| crystal | space group | case | theory | average volume per atom [A^3/atom] | observed |
|---|---|---|---|---|---|
| SnSi7 | R3m, no. 160 | -1% biaxial strain in the (0001) plane | PET-MAD-S 1.6 (machine-learned potential) | 21.5 | - |
| Y2Pt3Zn | R-3m | - | N12 | 18.1 | - |
| Ag2GeSTe2 | Cmc21, no. 36 | - | PET-OMat-S (machine-learned potential) | 28.7 | - |
| CsAlSi | P-6m2, no. 187 | - | HSE | 32.5 | - |
| Zn2SnSiAs4 | I-42m, no. 121 | - | HISS | 23.0 | - |
| Sc2Se3 | Pnma | +4.5% biaxial strain in the (001) plane | vdW-DF3-opt1 | 21.5 | - |
| Hf3ZrCN3 | P3m1, no. 156 | - | GGA-PBEsol | 11.7 | - |
| W5Ru3 | P-4m2, no. 115 | - | r²SCAN | 15.2 | - |
| Sr2Au2ZnSi5 | Amm2, no. 38 | +1% uniaxial strain along [100] | HSE | 19.9 | - |
| Pt7Cu | Fm-3m | - | SG4 | 14.6 | volume 14.77 Å³/atom (diffraction) |
| Nb4InAlC2 | P-6m2, no. 187 | - | SCAN | 15.0 | - |
| Zr3MoIr2 | Cmmm, no. 65 | - | r²SCAN | 17.9 | - |
| Ti2N2O | Fmmm, no. 69 | - | LDA | 13.6 | - |
| SrCuAgGeS3Se | P1 | - | GGA-PBEsol | 21.2 | - |
| CsRbTe | P4/nmm, no. 129 | -1.5% biaxial strain in the (001) plane | GGA-PBEsol | 52.4 | - |
| Mo3Rh | Fm-3m, no. 225 | - | BEEF-vdW | 15.6 | - |